{"compound": "Li3VS4", "space_group": "P-43m", "method": "r²SCAN+rVV10", "cell volume per atom [A^3/atom]": 25.3}
{"compound": "Ti2Nb2CuZn", "space_group": "Pmma", "method": "r²SCAN", "cell volume per atom [A^3/atom]": 15.9}
{"compound": "MoAl3", "space_group": "P63/mmc", "method": "r²SCAN", "cell volume per atom [A^3/atom]": 16.6, "experiment": "MoAl3 (Cm): volume = 15.11 Å³/atom (diffraction)"}
{"compound": "Ba2InSbTe5", "space_group": "Cmc21", "method": "r²SCAN+rVV10", "cell volume per atom [A^3/atom]": 36.4, "experiment": "Ba2InSbTe5 (Pnma): volume = 35.34 Å³/atom (153 K, diffraction)"}
{"compound": "DyNi12B6", "space_group": "R-3m", "method": "r²SCAN", "cell volume per atom [A^3/atom]": 9.8}
{"compound": "Na4B2O5", "space_group": "C2/c", "method": "r²SCAN", "cell volume per atom [A^3/atom]": 13.2, "experiment": "volume = 11.42 Å³/atom (diffraction)"}
{"compound": "Mg2CdF6", "space_group": "P-31m", "method": "r²SCAN", "cell volume per atom [A^3/atom]": 12.2}
{"compound": "AuSe", "space_group": "Fmmm", "method": "vdW-DF-cx", "cell volume per atom [A^3/atom]": 23.1, "experiment": "AuSe (C2/m): volume = 23.11 Å³/atom (diffraction)"}
{"compound": "AuCu3-type ScPd3", "method": "r²SCAN", "cell volume per atom [A^3/atom]": 15.7, "experiment": "volume = 15.63 Å³/atom (diffraction)"}
{"compound": "Cs2K2Pt2B", "space_group": "I4/mmm", "method": "r²SCAN+rVV10", "cell volume per atom [A^3/atom]": 44.8}
{"compound": "AlMoReO8", "space_group": "Cm", "method": "r²SCAN", "cell volume per atom [A^3/atom]": 14.1}
{"compound": "BaMg3SnBiF", "space_group": "P4/nmm", "method": "r²SCAN", "cell volume per atom [A^3/atom]": 26.4}